Relaxed structures from a DFT study of Fe on Li's site in LiTaO3 (R3c)

They can include metastable forms and reference structures, such as a clean host or a free molecule. Learned potentials proposed many of the starting structures, and made any amorphous part.

A periodic cell (FeLi15O48Ta16, charge +3, net moment 2 μB), relaxed in HSE06 with forces of up to 0.18 eV/Å left:
80
Lattice="5.1374 -8.8982 0 -5.1374 -8.8982 0 -5.1374 -2.9661 -9.201" pbc="T T T"
Li -7.662 -16.269 -9.181
Li -2.633 -16.299 -9.196
Li -5.113 -11.919 -9.191
Fe 0.028 -11.886 -8.854
Ta -5.137 -14.829 -8.472
Ta -7.61 -10.361 -8.513
Ta -2.618 -10.298 -8.536
Ta -5.181 -6.033 -8.53
O -1.414 -11.72 -7.658
O -4.28 -19.574 -7.626
O -4.538 -4.292 -7.636
O -4.123 -16.134 -7.517
O -6.772 -15.05 -7.518
O -1.641 -15.055 -7.519
O -4.507 -13.295 -7.523
O -6.69 -11.685 -7.52
O -4.137 -10.614 -7.501
O -7.104 -8.889 -7.497
O -1.937 -8.841 -7.525
O -4.143 -7.192 -7.5
Li -5.149 -17.774 -6.953
Li -2.575 -13.366 -6.956
Li -7.672 -13.347 -6.938
Li -5.124 -8.902 -6.778
Ta -2.595 -16.32 -6.16
Ta -5.117 -11.886 -6.165
Ta -2.556 -7.391 -6.162
Ta 0.009 -11.859 -6.034
O -3.612 -17.629 -5.215
O -3.201 -14.792 -5.187
O -6.133 -13.161 -5.186
O -0.971 -13.206 -5.192
O -3.472 -12.105 -5.213
O -5.733 -10.332 -5.243
O -0.68 -10.345 -5.188
O -3.584 -8.695 -5.234
O -6.087 -7.645 -5.228
O -0.943 -7.627 -5.178
O -3.182 -5.843 -5.224
O -3.481 -3.128 -5.181
Li -5.145 -14.827 -4.647
Li -2.644 -10.371 -4.61
Li -7.657 -10.322 -4.597
Li -5.101 -5.991 -4.595
Ta -2.575 -13.395 -3.874
Ta -5.139 -8.896 -3.886
Ta -0.032 -8.883 -3.861
Ta -2.544 -4.432 -3.861
O -1.647 -18.022 -2.952
O -4.508 -7.352 -2.953
O -1.571 -14.667 -2.869
O -4.206 -13.569 -2.897
O 0.957 -13.572 -2.885
O -1.948 -11.833 -2.885
O -4.114 -10.209 -2.948
O 1.001 -10.185 -2.881
O -1.647 -9.09 -2.852
O 0.631 -7.366 -2.896
O -1.549 -5.756 -2.901
O -1.915 -2.919 -2.866
Li -2.564 -16.351 -2.389
Li -5.107 -11.85 -2.409
Li -2.598 -7.381 -2.407
Li 0.013 -11.875 -2.24
Ta 0.044 -14.835 -1.593
Ta -2.579 -10.461 -1.624
Ta 2.54 -10.34 -1.603
Ta 0 -5.942 -1.635
O -0.848 -16.299 -0.553
O -0.595 -13.329 -0.61
O -3.61 -11.708 -0.631
O 1.58 -11.645 -0.603
O -0.983 -10.597 -0.597
O 1.949 -8.811 -0.637
O -1.008 -7.277 -0.625
O -3.464 -6.175 -0.634
O 1.661 -6.125 -0.621
O -0.663 -4.398 -0.626
O -3.489 -8.918 -0.52
O -0.864 -1.477 -0.537

A periodic cell (FeLi15O48Ta16, charge +4, net moment 3 μB), relaxed in DD-RSH-CAM with forces of up to 0.18 eV/Å left:
80
Lattice="5.1374 -8.8982 0 -5.1374 -8.8982 0 -5.1374 -2.9661 -9.201" pbc="T T T"
Li -2.705 -16.333 -9.171
Li -7.645 -16.242 -9.177
Li -5.036 -11.961 -9.183
Ta -7.495 -10.348 -8.597
Ta -5.214 -6.182 -8.601
Ta -5.145 -14.824 -8.467
Ta -2.625 -10.275 -8.537
O -1.314 -11.66 -7.616
O -4.667 -4.312 -7.622
O -4.108 -16.093 -7.499
O -6.76 -15.068 -7.502
O -1.62 -15.054 -7.506
O -4.531 -13.287 -7.519
O -6.685 -11.651 -7.489
O -4.119 -10.634 -7.487
O -7.112 -8.872 -7.511
O -1.928 -8.847 -7.51
O -4.132 -7.23 -7.515
O -4.179 -19.401 -7.391
Li -2.613 -13.418 -6.981
Li -5.159 -17.634 -6.886
Li -7.422 -13.344 -6.775
Li -5.137 -8.912 -6.742
Ta -2.587 -16.328 -6.157
Ta -5.099 -11.857 -6.161
Ta -2.574 -7.415 -6.169
Ta -0.083 -11.824 -5.987
O -3.626 -17.624 -5.22
O -3.186 -14.799 -5.17
O -6.154 -13.149 -5.218
O -3.491 -12.109 -5.183
O -5.712 -10.327 -5.224
O -3.595 -8.69 -5.219
O -6.093 -7.659 -5.217
O -0.95 -7.656 -5.188
O -3.165 -5.868 -5.221
O -3.522 -3.177 -5.239
O -0.997 -13.198 -5.148
O -0.729 -10.356 -5.09
Li -5.156 -14.833 -4.811
Li -2.686 -10.369 -4.565
Li -7.666 -10.342 -4.648
Li -5.098 -6 -4.635
Ta -2.573 -13.39 -3.863
Ta -5.152 -8.883 -3.879
Ta -0.045 -8.876 -3.857
Ta -2.55 -4.443 -3.887
O -1.626 -18.034 -2.914
O -1.572 -14.639 -2.852
O 0.965 -13.571 -2.892
O -4.208 -13.544 -2.867
O -1.999 -11.83 -2.85
O -4.112 -10.151 -2.896
O 0.983 -10.18 -2.885
O 0.659 -7.374 -2.903
O -4.532 -7.343 -2.942
O -1.544 -5.756 -2.916
O -1.953 -2.918 -2.924
O -1.63 -9.077 -2.823
Li -5.14 -11.783 -2.502
Li -2.633 -7.398 -2.512
Li -2.508 -16.359 -2.422
Li -0.022 -11.872 -2.228
Ta 0.04 -5.951 -1.719
Ta 0.052 -14.78 -1.615
Ta -2.559 -10.435 -1.591
Ta 2.486 -10.39 -1.637
O -0.895 -16.22 -0.591
O -0.586 -13.31 -0.604
O 1.55 -11.665 -0.611
O -3.617 -11.648 -0.552
O -0.966 -10.604 -0.591
O 2.033 -8.861 -0.588
O -0.926 -7.281 -0.618
O -3.49 -6.197 -0.609
O 1.65 -6.139 -0.602
O -0.705 -4.491 -0.622
O -0.913 -1.674 -0.621
O -3.356 -8.878 -0.484
Fe 5.05 -8.967 -0.022

A periodic cell (FeLi15O48Ta16, charge +2, net moment 5 μB), relaxed in DD-RSH-CAM:
80
Lattice="5.1374 -8.8982 0 -5.1374 -8.8982 0 -5.1374 -2.9661 -9.201" pbc="T T T"
Li -7.668 -16.294 -9.188
Li -2.605 -16.296 -9.194
Li -5.127 -11.906 -9.195
Fe 0.006 -11.867 -9.057
Ta -5.138 -14.83 -8.463
Ta -7.623 -10.353 -8.487
Ta -2.636 -10.327 -8.485
Ta -5.154 -6.02 -8.49
O -4.217 -19.567 -7.599
O -1.494 -11.663 -7.593
O -4.563 -4.355 -7.601
O -4.115 -16.119 -7.51
O -6.764 -15.065 -7.512
O -1.631 -15.068 -7.517
O -4.525 -13.294 -7.517
O -6.682 -11.673 -7.514
O -4.183 -10.608 -7.494
O -7.096 -8.865 -7.495
O -1.956 -8.842 -7.525
O -4.128 -7.214 -7.493
Li -5.131 -17.796 -6.942
Li -7.706 -13.349 -6.931
Li -2.568 -13.343 -6.937
Li -5.134 -8.899 -6.794
Ta -2.581 -16.311 -6.159
Ta -5.132 -11.883 -6.158
Ta -2.555 -7.407 -6.159
Ta 0.002 -11.868 -6.102
O -3.596 -17.609 -5.212
O -3.182 -14.786 -5.195
O -6.145 -13.159 -5.191
O -1 -13.172 -5.205
O -3.498 -12.106 -5.21
O -5.733 -10.337 -5.225
O -0.625 -10.338 -5.211
O -3.583 -8.697 -5.221
O -6.085 -7.652 -5.219
O -0.94 -7.641 -5.19
O -3.171 -5.87 -5.217
O -3.501 -3.18 -5.207
Li -5.136 -14.829 -4.622
Li -7.678 -10.352 -4.606
Li -2.606 -10.377 -4.603
Li -5.117 -5.968 -4.602
Ta -2.575 -13.374 -3.873
Ta -5.139 -8.898 -3.879
Ta -0.017 -8.881 -3.875
Ta -2.546 -4.445 -3.873
O -1.63 -18.031 -2.926
O -1.558 -14.641 -2.885
O -4.199 -13.581 -2.903
O 0.952 -13.578 -2.903
O -1.96 -11.827 -2.905
O -4.114 -10.19 -2.924
O 1.012 -10.18 -2.9
O -1.624 -9.124 -2.889
O -4.524 -7.362 -2.929
O 0.612 -7.365 -2.903
O -1.549 -5.74 -2.899
O -1.949 -2.921 -2.894
Li -2.561 -16.332 -2.333
Li -5.126 -11.85 -2.348
Li 0 -11.866 -2.269
Li -2.586 -7.414 -2.337
Ta 0.043 -14.801 -1.603
Ta -2.558 -10.437 -1.606
Ta 2.522 -10.366 -1.605
Ta 0.003 -5.936 -1.611
O -0.922 -16.211 -0.594
O -0.593 -13.314 -0.609
O -3.596 -11.68 -0.616
O 1.563 -11.654 -0.604
O -0.958 -10.616 -0.605
O -3.299 -8.885 -0.6
O 1.965 -8.831 -0.624
O -1.014 -7.244 -0.62
O -3.493 -6.171 -0.617
O 1.644 -6.155 -0.619
O -0.623 -4.394 -0.624
O -0.909 -1.594 -0.594

A periodic cell (FeLi15O48Ta16, charge +1, net moment 4 μB), relaxed in DD-RSH-CAM with forces of up to 0.16 eV/Å left:
80
Lattice="5.1374 -8.8982 0 -5.1374 -8.8982 0 -5.1374 -2.9661 -9.201" pbc="T T T"
Li -7.68 -16.293 -9.19
Li -2.592 -16.305 -9.188
Li -5.127 -11.894 -9.193
Fe 0.003 -11.856 -9.081
Ta -5.137 -14.83 -8.475
Ta -7.641 -10.353 -8.484
Ta -2.631 -10.341 -8.481
Ta -5.145 -6.006 -8.485
O -4.542 -4.401 -7.558
O -4.181 -19.523 -7.546
O -4.118 -16.119 -7.512
O -6.763 -15.066 -7.517
O -1.625 -15.064 -7.513
O -4.527 -13.298 -7.519
O -6.689 -11.671 -7.509
O -1.55 -11.654 -7.544
O -4.207 -10.598 -7.505
O -1.956 -8.85 -7.516
O -7.075 -8.849 -7.509
O -4.127 -7.239 -7.501
Li -5.127 -17.789 -6.902
Li -2.577 -13.346 -6.906
Li -2.569 -4.461 -6.908
Li -5.138 -8.898 -6.816
Ta -2.571 -16.309 -6.169
Ta -5.139 -11.875 -6.169
Ta -2.558 -7.417 -6.168
Ta -0.001 -11.866 -6.147
O -3.583 -17.606 -5.217
O -3.178 -14.782 -5.213
O -6.151 -13.16 -5.208
O -1.004 -13.159 -5.212
O -3.509 -12.097 -5.215
O -5.739 -10.338 -5.216
O -0.614 -10.342 -5.215
O -3.579 -8.701 -5.212
O -6.083 -7.648 -5.211
O -0.936 -7.645 -5.208
O -3.174 -5.883 -5.222
O -3.514 -3.189 -5.211
Li -5.133 -14.831 -4.61
Li -7.69 -10.363 -4.591
Li -2.588 -10.383 -4.591
Li -5.122 -5.952 -4.594
Ta -2.569 -13.355 -3.881
Ta -5.137 -8.9 -3.874
Ta -0.006 -8.896 -3.88
Ta -2.563 -4.446 -3.881
O -1.625 -18.031 -2.918
O -1.56 -14.635 -2.905
O -4.196 -13.576 -2.911
O 0.947 -13.573 -2.918
O -1.952 -11.824 -2.921
O -4.117 -10.188 -2.915
O 1.011 -10.187 -2.913
O -1.618 -9.125 -2.91
O -4.526 -7.367 -2.92
O 0.619 -7.369 -2.912
O -1.555 -5.743 -2.907
O -1.954 -2.927 -2.914
Li -2.563 -16.327 -2.314
Li -5.128 -11.857 -2.315
Li 0.002 -11.865 -2.282
Li -2.578 -7.411 -2.321
Ta 0.019 -14.807 -1.597
Ta -2.554 -10.409 -1.596
Ta 2.544 -10.385 -1.595
Ta 0.001 -5.936 -1.608
O -0.996 -16.121 -0.611
O -0.601 -13.301 -0.618
O -3.586 -11.671 -0.615
O 1.556 -11.669 -0.612
O -0.943 -10.617 -0.613
O -3.179 -8.866 -0.619
O 1.971 -8.848 -0.62
O -1.001 -7.23 -0.614
O -3.509 -6.17 -0.615
O 1.627 -6.15 -0.612
O -0.617 -4.41 -0.618
O -0.945 -1.703 -0.615

A periodic cell (FeLi15O48Ta16, charge -1, net moment 2 μB), relaxed in DD-RSH-CAM with forces of up to 0.17 eV/Å left:
80
Lattice="5.1374 -8.8982 0 -5.1374 -8.8982 0 -5.1374 -2.9661 -9.201" pbc="T T T"
Li -5.136 -11.879 -9.197
Li -7.685 -7.433 -9.16
Li -2.58 -7.407 -9.186
Fe -0.002 -11.898 -9.056
Ta -5.137 -14.827 -8.474
Ta -7.678 -10.419 -8.527
Ta -2.618 -10.352 -8.489
Ta -5.161 -5.941 -8.523
O -4.275 -19.51 -7.508
O -4.134 -16.1 -7.504
O -6.753 -15.056 -7.511
O -1.642 -15.027 -7.515
O -4.524 -13.285 -7.527
O -6.701 -11.703 -7.498
O -1.58 -11.673 -7.521
O -4.218 -10.583 -7.514
O -1.934 -8.864 -7.51
O -7.129 -8.819 -7.466
O -4.089 -7.245 -7.456
O -4.484 -4.376 -7.447
Li -2.57 -13.353 -6.869
Li -5.17 -8.878 -6.934
Li 0.011 -8.898 -6.877
Li -2.562 -4.464 -6.868
Ta -2.529 -16.335 -6.214
Ta -5.149 -11.866 -6.177
Ta 0.033 -11.867 -6.179
Ta -2.608 -7.43 -6.202
O -3.576 -17.587 -5.202
O -3.192 -14.772 -5.213
O -6.136 -13.16 -5.199
O -1.022 -13.154 -5.204
O -3.518 -12.085 -5.227
O -5.755 -10.334 -5.218
O -0.613 -10.332 -5.18
O -3.565 -8.722 -5.184
O -6.06 -7.626 -5.2
O -0.93 -7.637 -5.211
O -3.153 -5.886 -5.199
O -3.486 -3.177 -5.173
Li -2.58 -19.256 -4.606
Li -5.121 -14.846 -4.596
Li -2.548 -10.405 -4.587
Li -5.13 -5.916 -4.615
Ta -2.575 -13.384 -3.916
Ta -5.135 -8.898 -3.884
Ta -0.018 -8.879 -3.929
Ta -2.567 -4.446 -3.886
O -1.627 -18.013 -2.925
O -1.549 -14.634 -2.905
O -4.19 -13.566 -2.916
O 0.94 -13.573 -2.914
O -1.963 -11.825 -2.934
O -4.136 -10.2 -2.918
O 1.018 -10.19 -2.917
O -1.622 -9.13 -2.918
O -4.519 -7.374 -2.912
O 0.631 -7.38 -2.913
O -1.557 -5.748 -2.907
O -1.947 -2.928 -2.901
Li -0.017 -11.855 -2.327
Li -2.557 -7.443 -2.3
Li 2.558 -7.406 -2.293
Li 0 -2.982 -2.28
Ta 0.019 -14.814 -1.592
Ta -2.55 -10.419 -1.623
Ta 2.525 -10.376 -1.62
Ta -0.007 -5.946 -1.608
O -3.179 -8.872 -0.681
O -0.929 -1.664 -0.677
O -0.996 -16.121 -0.616
O -0.599 -13.302 -0.616
O -3.579 -11.682 -0.605
O 1.57 -11.664 -0.606
O -0.938 -10.619 -0.625
O 1.964 -8.843 -0.611
O -0.956 -7.227 -0.601
O -3.501 -6.157 -0.625
O 1.663 -6.156 -0.615
O -0.605 -4.456 -0.604

A periodic cell (FeLi15O48Ta16, charge +3, net moment 2 μB), relaxed in DD-RSH-CAM with forces of up to 0.16 eV/Å left:
80
Lattice="5.1374 -8.8982 0 -5.1374 -8.8982 0 -5.1374 -2.9661 -9.201" pbc="T T T"
Li -7.659 -16.263 -9.19
Fe 0.025 -11.882 -8.858
Ta -5.137 -14.829 -8.475
Ta -7.603 -10.36 -8.52
Ta -2.627 -10.29 -8.539
Ta -5.183 -6.04 -8.532
O -1.403 -11.709 -7.663
O -4.278 -19.592 -7.633
O -4.554 -4.286 -7.641
O -4.116 -16.116 -7.513
O -6.759 -15.066 -7.514
O -1.634 -15.07 -7.517
O -4.526 -13.298 -7.519
O -6.679 -11.67 -7.519
O -4.123 -10.635 -7.495
O -7.134 -8.893 -7.49
O -1.953 -8.84 -7.525
O -4.133 -7.168 -7.494
Li -5.152 -17.766 -6.964
Li -2.581 -13.376 -6.967
Li -7.663 -13.349 -6.95
Li -5.125 -8.902 -6.78
Ta -2.594 -16.321 -6.158
Ta -5.115 -11.886 -6.162
Ta -2.558 -7.389 -6.16
Ta 0.011 -11.863 -6.029
O -3.623 -17.612 -5.209
O -3.182 -14.795 -5.182
O -0.977 -13.19 -5.186
O -6.141 -13.145 -5.183
O -3.482 -12.122 -5.207
O -5.715 -10.333 -5.24
O -0.662 -10.349 -5.184
O -3.592 -8.681 -5.233
O -6.096 -7.661 -5.226
O -0.954 -7.642 -5.175
O -3.162 -5.844 -5.218
O -3.49 -3.142 -5.176
Li -5.145 -14.827 -4.663
Li -2.647 -10.372 -4.617
Li -7.655 -10.318 -4.603
Li -5.099 -5.996 -4.601
Ta -2.573 -13.395 -3.868
Ta -5.137 -8.896 -3.89
Ta -0.034 -8.884 -3.855
Ta -2.543 -4.43 -3.854
O -4.523 -7.354 -2.95
O -1.636 -18.036 -2.948
O -1.564 -14.655 -2.864
O -4.199 -13.585 -2.894
O 0.968 -13.588 -2.883
O -1.972 -11.836 -2.881
O -4.107 -10.193 -2.946
O 1.01 -10.165 -2.879
O -1.639 -9.103 -2.85
O 0.612 -7.364 -2.892
O -1.54 -5.742 -2.898
O -1.928 -2.919 -2.864
Li -2.565 -16.353 -2.406
Li -5.106 -11.85 -2.427
Li -2.599 -7.382 -2.426
Li 0.013 -11.874 -2.247
Ta 0.048 -14.832 -1.593
Ta -2.58 -10.459 -1.62
Ta 2.54 -10.341 -1.601
Ta -0.003 -5.939 -1.636
O -0.577 -13.331 -0.607
O -3.618 -11.696 -0.634
O 1.573 -11.629 -0.599
O -0.993 -10.613 -0.593
O 1.965 -8.81 -0.639
O -1.014 -7.263 -0.621
O -3.472 -6.186 -0.635
O 1.651 -6.136 -0.617
O -0.648 -4.397 -0.621
O -0.855 -16.279 -0.544
O -3.458 -8.921 -0.514
O -0.878 -1.494 -0.531
Li 2.498 -13.333 -0.004
Li 0.027 -8.958 0

A periodic cell (FeLi15O48Ta16, charge +4, net moment 3 μB), relaxed in HSE06 with forces of up to 0.13 eV/Å left:
80
Lattice="5.1374 -8.8982 0 -5.1374 -8.8982 0 -5.1374 -2.9661 -9.201" pbc="T T T"
Li -2.7 -16.335 -9.166
Li -7.643 -16.248 -9.17
Li -5.044 -11.953 -9.171
Ta -7.503 -10.352 -8.586
Ta -5.209 -6.176 -8.593
Ta -5.142 -14.821 -8.463
Ta -2.634 -10.271 -8.535
O -1.344 -11.668 -7.603
O -4.667 -4.319 -7.63
O -4.107 -16.112 -7.505
O -6.771 -15.055 -7.503
O -1.624 -15.033 -7.5
O -4.51 -13.284 -7.518
O -6.691 -11.672 -7.492
O -4.14 -10.616 -7.489
O -7.09 -8.868 -7.508
O -1.917 -8.844 -7.515
O -4.138 -7.257 -7.512
O -4.194 -19.4 -7.417
Li -2.607 -13.409 -6.966
Li -5.156 -17.65 -6.892
Li -7.46 -13.351 -6.774
Li -5.138 -8.913 -6.739
Ta -2.585 -16.33 -6.156
Ta -5.099 -11.859 -6.158
Ta -2.58 -7.414 -6.166
Ta -0.061 -11.821 -5.995
O -3.62 -17.645 -5.227
O -3.2 -14.793 -5.179
O -6.151 -13.166 -5.223
O -0.984 -13.206 -5.161
O -3.478 -12.095 -5.187
O -5.73 -10.325 -5.221
O -3.586 -8.705 -5.213
O -6.082 -7.644 -5.216
O -0.936 -7.644 -5.197
O -3.186 -5.861 -5.227
O -3.5 -3.158 -5.234
O -0.741 -10.351 -5.108
Li -5.154 -14.83 -4.803
Li -2.679 -10.37 -4.558
Li -7.662 -10.346 -4.639
Li -5.102 -5.995 -4.622
Ta -2.57 -13.392 -3.871
Ta -5.149 -8.884 -3.871
Ta -0.05 -8.876 -3.863
Ta -2.548 -4.443 -3.88
O -1.642 -18.023 -2.919
O -1.577 -14.655 -2.858
O 0.952 -13.555 -2.897
O -4.216 -13.532 -2.875
O -1.972 -11.828 -2.859
O -4.112 -10.169 -2.895
O 0.974 -10.199 -2.896
O 0.677 -7.371 -2.906
O -4.518 -7.341 -2.939
O -1.55 -5.772 -2.922
O -1.934 -2.914 -2.923
O -1.64 -9.067 -2.829
Li -5.141 -11.788 -2.487
Li -2.627 -7.395 -2.499
Li -2.511 -16.355 -2.4
Li -0.02 -11.874 -2.224
Ta 0.035 -5.952 -1.714
Ta 0.055 -14.779 -1.609
Ta -2.547 -10.44 -1.597
Ta 2.479 -10.388 -1.635
O -0.908 -16.22 -0.594
O -0.605 -13.305 -0.605
O -3.605 -11.667 -0.554
O 1.556 -11.682 -0.612
O -0.949 -10.589 -0.592
O 2.009 -8.855 -0.591
O -0.929 -7.294 -0.622
O -3.48 -6.188 -0.613
O 1.656 -6.122 -0.609
O -0.72 -4.483 -0.622
O -0.904 -1.661 -0.634
O -3.352 -8.888 -0.488
Fe 5.063 -8.966 -0.003

A periodic cell (FeLi15O48Ta16, charge +3, net moment 4 μB), relaxed in HSE06 with forces of up to 0.15 eV/Å left:
80
Lattice="5.1374 -8.8982 0 -5.1374 -8.8982 0 -5.1374 -2.9661 -9.201" pbc="T T T"
Li -7.662 -16.258 -9.178
Li -2.617 -16.283 -9.191
Li -5.124 -11.918 -9.192
Fe -0.002 -11.863 -8.95
Ta -5.136 -14.833 -8.468
Ta -7.626 -10.334 -8.463
Ta -2.647 -10.28 -8.542
Ta -5.181 -6.041 -8.519
O -1.409 -11.706 -7.686
O -4.544 -4.294 -7.64
O -4.203 -19.516 -7.524
O -4.121 -16.132 -7.505
O -6.773 -15.057 -7.518
O -1.642 -15.053 -7.515
O -4.507 -13.294 -7.522
O -6.685 -11.682 -7.519
O -4.148 -10.61 -7.497
O -7.061 -8.858 -7.487
O -1.932 -8.847 -7.526
O -4.141 -7.208 -7.495
Li -7.679 -13.36 -6.95
Li -5.15 -17.788 -6.928
Li -2.573 -13.37 -6.941
Li -5.114 -8.898 -6.786
Ta -2.586 -16.322 -6.15
Ta -5.117 -11.882 -6.163
Ta -2.557 -7.395 -6.159
Ta 0.026 -11.853 -6.054
O -3.601 -17.619 -5.199
O -3.201 -14.786 -5.186
O -6.13 -13.174 -5.193
O -0.979 -13.186 -5.206
O -3.475 -12.102 -5.213
O -5.734 -10.332 -5.239
O -0.678 -10.34 -5.198
O -3.58 -8.703 -5.225
O -6.084 -7.635 -5.21
O -0.939 -7.628 -5.18
O -3.187 -5.848 -5.232
O -3.476 -3.141 -5.183
Li -5.135 -14.838 -4.664
Li -2.626 -10.372 -4.628
Li -7.66 -10.328 -4.588
Li -5.108 -5.976 -4.619
Ta -2.581 -13.398 -3.874
Ta -5.136 -8.896 -3.879
Ta -0.038 -8.892 -3.86
Ta -2.525 -4.436 -3.881
O -1.645 -18.029 -2.944
O -1.569 -14.666 -2.871
O -4.206 -13.57 -2.898
O 0.955 -13.565 -2.897
O -1.941 -11.831 -2.889
O -4.122 -10.209 -2.931
O 0.992 -10.197 -2.894
O -1.651 -9.092 -2.855
O -4.504 -7.356 -2.937
O 0.628 -7.372 -2.896
O -1.555 -5.763 -2.899
O -1.926 -2.927 -2.888
Li -2.568 -16.353 -2.439
Li -5.134 -11.849 -2.351
Li 0.013 -11.867 -2.254
Li -2.6 -7.41 -2.342
Ta 0.073 -14.792 -1.624
Ta -2.568 -10.48 -1.634
Ta 2.525 -10.357 -1.605
Ta -0.019 -5.958 -1.635
O -0.842 -16.297 -0.555
O -0.605 -13.327 -0.612
O -3.6 -11.704 -0.619
O 1.561 -11.662 -0.611
O -0.984 -10.593 -0.59
O 1.957 -8.822 -0.63
O -1.024 -7.27 -0.626
O -3.474 -6.161 -0.616
O 1.658 -6.122 -0.626
O -0.653 -4.406 -0.622
O -0.904 -1.587 -0.586
O -3.487 -8.889 -0.544

A periodic cell (FeLi15O48Ta16, net moment 3 μB), relaxed in HSE06 with forces of up to 0.14 eV/Å left:
80
Lattice="5.1374 -8.8982 0 -5.1374 -8.8982 0 -5.1374 -2.9661 -9.201" pbc="T T T"
Li -7.694 -16.308 -9.184
Li -5.151 -11.873 -9.188
Li -7.704 -7.43 -9.177
Fe -10.076 -11.835 -8.975
Ta -5.141 -14.829 -8.485
Ta -7.72 -10.407 -8.509
Ta -2.599 -10.368 -8.483
Ta -5.135 -5.952 -8.494
O -4.136 -16.123 -7.516
O -6.777 -15.052 -7.526
O -1.631 -15.033 -7.521
O -4.519 -13.291 -7.531
O -6.724 -11.708 -7.517
O -1.577 -11.689 -7.517
O -4.215 -10.593 -7.52
O -1.94 -8.855 -7.519
O -7.089 -8.828 -7.518
O -4.138 -7.244 -7.513
O -4.48 -4.425 -7.48
O -4.203 -19.415 -7.398
Li -2.572 -13.359 -6.877
Li -5.161 -8.907 -6.887
Li -0.005 -8.857 -6.867
Li -2.558 -4.47 -6.858
Ta -2.548 -16.347 -6.21
Ta -5.154 -11.866 -6.183
Ta 0.008 -11.831 -6.162
Ta -2.573 -7.422 -6.179
O -3.579 -17.607 -5.209
O -3.204 -14.785 -5.228
O -6.145 -13.177 -5.213
O -1.021 -13.169 -5.212
O -3.52 -12.079 -5.222
O -5.772 -10.327 -5.235
O -0.66 -10.331 -5.182
O -3.572 -8.723 -5.214
O -6.066 -7.626 -5.217
O -0.935 -7.624 -5.215
O -3.189 -5.887 -5.22
O -3.503 -3.184 -5.191
Li -5.121 -14.833 -4.592
Li -2.584 -10.395 -4.594
Li 2.571 -10.372 -4.59
Li -5.136 -5.925 -4.606
Ta -2.577 -13.386 -3.922
Ta -5.14 -8.899 -3.882
Ta -0.004 -8.9 -3.883
Ta -2.566 -4.449 -3.872
O -1.639 -18.014 -2.927
O -1.566 -14.662 -2.918
O -4.202 -13.563 -2.921
O 0.931 -13.567 -2.919
O -1.932 -11.826 -2.94
O -4.133 -10.219 -2.934
O 1.01 -10.2 -2.913
O -1.634 -9.115 -2.926
O -4.508 -7.374 -2.921
O 0.624 -7.368 -2.909
O -1.566 -5.758 -2.904
O -1.937 -2.923 -2.914
Li 0.008 -11.87 -2.297
Li -2.572 -7.433 -2.302
Li 2.566 -7.424 -2.298
Li 0.002 -2.976 -2.297
Ta -0.004 -14.82 -1.593
Ta -2.543 -10.445 -1.64
Ta 2.561 -10.379 -1.583
Ta 0.005 -5.936 -1.586
O -3.13 -8.834 -0.712
O -0.987 -16.148 -0.615
O -0.629 -13.298 -0.628
O -3.57 -11.694 -0.613
O 1.57 -11.683 -0.614
O -0.932 -10.607 -0.631
O 1.94 -8.844 -0.625
O -0.977 -7.212 -0.591
O -3.512 -6.152 -0.619
O 1.654 -6.14 -0.617
O -0.623 -4.393 -0.621
O -0.929 -1.683 -0.62

A periodic cell (FeLi15O48Ta16, charge -1, net moment 2 μB), relaxed in HSE06 with forces of up to 0.11 eV/Å left:
80
Lattice="5.1374 -8.8982 0 -5.1374 -8.8982 0 -5.1374 -2.9661 -9.201" pbc="T T T"
Li -5.137 -11.862 -9.188
Li -7.682 -7.415 -9.174
Fe -0.011 -11.984 -8.893
Ta -5.141 -14.826 -8.49
Ta -7.676 -10.386 -8.521
Ta -2.589 -10.37 -8.497
Ta -5.12 -5.945 -8.52
O -4.212 -19.456 -7.501
O -4.126 -16.117 -7.523
O -6.767 -15.049 -7.522
O -1.63 -15.019 -7.51
O -4.51 -13.292 -7.527
O -6.705 -11.693 -7.515
O -1.619 -11.7 -7.478
O -4.225 -10.585 -7.528
O -7.103 -8.858 -7.487
O -1.919 -8.868 -7.52
O -4.117 -7.285 -7.522
O -4.443 -4.47 -7.419
Li -5.12 -17.786 -6.882
Li -5.157 -8.902 -6.919
Li -2.538 -4.469 -6.862
Li -2.576 -13.363 -6.844
Ta -2.531 -16.298 -6.218
Ta -5.138 -11.859 -6.185
Ta 0.032 -11.871 -6.201
Ta -2.591 -7.43 -6.199
O -3.566 -17.581 -5.186
O -3.215 -14.769 -5.216
O -6.139 -13.178 -5.231
O -1.005 -13.164 -5.182
O -3.508 -12.068 -5.219
O -5.766 -10.329 -5.224
O -0.627 -10.334 -5.202
O -3.562 -8.733 -5.205
O -6.049 -7.618 -5.216
O -0.933 -7.63 -5.233
O -3.183 -5.895 -5.22
O -3.471 -3.163 -5.19
Li -2.575 -19.257 -4.611
Li -2.541 -10.4 -4.585
Li -5.131 -5.918 -4.606
Li 0.007 -5.942 -4.596
Ta -2.562 -13.375 -3.915
Ta -5.139 -8.894 -3.881
Ta 0.004 -8.902 -3.939
Ta -2.572 -4.437 -3.892
O -1.639 -18.001 -2.926
O -1.565 -14.664 -2.909
O 0.928 -13.557 -2.927
O -4.215 -13.548 -2.904
O -1.968 -11.827 -2.901
O -4.142 -10.197 -2.912
O 1.011 -10.212 -2.924
O -1.641 -9.105 -2.918
O -4.5 -7.362 -2.924
O 0.603 -7.376 -2.897
O -1.573 -5.752 -2.915
O -1.924 -2.922 -2.923
Li -0.025 -11.867 -2.32
Li -2.568 -7.426 -2.301
Li 2.545 -7.412 -2.297
Li -0.002 -2.962 -2.277
Ta 0.006 -14.826 -1.59
Ta -2.534 -10.379 -1.628
Ta 2.533 -10.384 -1.617
Ta 0.018 -5.925 -1.623
O -0.932 -1.732 -0.672
O -1.001 -16.124 -0.621
O -0.627 -13.296 -0.627
O -3.561 -11.656 -0.585
O 1.566 -11.689 -0.624
O -0.914 -10.586 -0.623
O 1.947 -8.854 -0.622
O -3.21 -8.841 -0.631
O -0.998 -7.217 -0.576
O 1.653 -6.151 -0.622
O -3.499 -6.135 -0.618
O -0.622 -4.421 -0.591
Li 2.556 -4.438 -0.004
